Calculated properties

We ran HISS on monoclinic CdMgSe$_{2}$ (space group Cm) and found that its volume is 27 Å³/atom. Measurements on Ba2Ge (Pnma) find a volume of 38.42 Å³/atom (diffraction). We ran HSE06 on cubic Ba$_{2}$Ge (space group Fm$\bar{3}$m) and found that its volume is 43 Å³/atom. Experiment gives unstrained GeMgO3 (R-3) a volume of 9.67 Å³/atom (diffraction). When GeMgO$_{3}$ ilmenite (under uniaxial strain of +1% in the [0001] direction) is calculated with PBEsol, the volume is 10 Å³/atom. Measurements on AgInS2 (R-3m) find a volume of 19.76 Å³/atom (diffraction). We ran LDA on CuAu-type AgInS$_{2}$ and found that its volume is 23 Å³/atom. As measured, unstrained MnNi3 (Pm-3m) has a volume of 11.60 Å³/atom (diffraction). When Cu3Au-type MnNi$_{3}$ (under uniaxial strain of +1% in the [001] direction) is calculated with MEAM (force field), the volume is 11 Å³/atom. When tetragonal CoNi$_{2}$Zn$_{3}$ (space group P4/mmm) is calculated with PBEsol, the volume is 11 Å³/atom. When rhombohedral Cd$_{3}$Se$_{4}$Zn (space group R3m) is calculated with MACE-MPA-0 (machine-learned potential), the volume is 29 Å³/atom. In the lab, GaMn2V (Fm-3m) shows a volume of 14.15 Å³/atom (diffraction). When tetragonal GaMn$_{2}$V (space group P4/mmm) is calculated with r2SCAN (remark: doubtful), the volume is 14 Å³/atom. When orthorhombic GeLi$_{2}$PbS$_{2}$Se$_{2}$ (space group Fmm2) is calculated with WC, the volume is 22 Å³/atom. We ran r2SCAN+SOC on Nb3Mo3Ge2Si (space group P-62m) and found that its volume is 16 Å³/atom. When tetragonal Fe$_{2}$Hf$_{3}$Ni (space group P4/mmm) is calculated with HISS, the volume is 16 Å³/atom. When KNa5O2S (space group Cm) is calculated with r2SCAN, the volume is 21 Å³/atom.